Crystal, Space group, Case, Theory, Remark, Result, measured
triclinic Ga7Al7Sb2As12, "P1, no. 1", near configuration, LAK, -, computed widest gap near the Fermi level 1.512 eV; computed gap between filled and empty levels 1.512 eV, -
cubic ordered Mg0.75Zn0.25S, "Pm-3m, no. 221", "neutral vacant S site (Va_{S}) (next to 6 Mg), 32 atoms/cell", r²SCAN, -, computed widest gap near the Fermi level 0.511 eV; computed gap between filled and empty levels 0.000 eV, -
HgO, P3221, "Cl substituting for O, under -0.75% of biaxial strain in the (0001) plane, 1 in 12", PBE+D3(BJ), -, substitution energy 0.70 eV, -
calcite CaCO3, "R-3c, no. 167", "neutral vacant Ca site (Va_{Ca}), relative to the pure elements, supercell of 40 atoms", DFT-LDA, doubtful: it includes the strain energy of another functional's geometry, formation energy 10.54 eV, -
GaAs, -, "(110) film, about 8 Å thick, with P for the outermost As", DFT-LDA, -, ionization energy 5.37 eV, -
monoclinic ordered Ga0.5Al0.5P0.375As0.625, "Pm, no. 6", "neutral vacant Ga site (Va_{Ga}) (site 4 of 4), 32 atoms/cell", GGA-PBEsol, -, computed widest gap near the Fermi level 0.860 eV; computed gap between filled and empty levels 0.000 eV, -
β-GaS, -, "2D slab, 3L", GGA-PBE, -, computed band gap 1.85 eV, "GaS (2H hexagonal, P63/mmc): band gap = 2.7 eV (few layers, 5 layers, spectroscopic imaging ellipsometry)"
Zr2SnPtSe8, -, 2D slab, DFT-LDA, -, mean distance to the nearest neighbour 2.564 Å; height between the outermost atoms 3.231 Å; lattice constant a 7.414 Å; lattice constant b 12.69 Å; mean distance from Sn to its 6 nearest neighbours 2.688 Å; mean distance from Pt to its 6 nearest neighbours 2.518 Å, -
monoclinic SnGe2O6, "C2/c, no. 15", -, GGA-PBEsol, -, electron effective mass 0.33 electron masses, -
NiAs-type CrTe, -, "(10-10)-oriented surface, d_slab = 14.3 Å", GGA-PBE, -, mean distance to the nearest neighbour 2.830 Å; distance between the film's outermost nuclei 13.17 Å; shortest distance between two atoms 2.822 Å, -
3R-MoSe2, "R3m, no. 160", "2D slab, number of layers: 1", PBE0@PBE, -, ionization energy 5.85 eV, -
rhombohedral ordered Ge0.7Si0.3, "R3m, no. 160", "neutral vacant Ge site (Va_{Ge}) (site 4 of 7), Ge-rich limit, 30-atom supercell", GGA-PBEsol, doubtful: it includes the strain energy of another functional's geometry, formation energy 2.70 eV, -
Cd3SSe2, P-3m1, -, MACE-MPA-0 (machine-learned potential), -, formation energy -0.49 eV per atom, -
NaCl-type YSb, -, -, WC, -, density of states within about 0.2 eV of the Fermi level 0.147 states/eV per atom, -
MgSiO3, -, "film with its surfaces parallel to the (001) planes, around 7 angstroms thick, outermost oxygen swapped out for selenium", WC, -, electron affinity 3.95 eV, -
ZrSeS2, Pm, "sheet, 2 layers", HSE06@PBE, doubtful, ionization energy 6.16 eV, -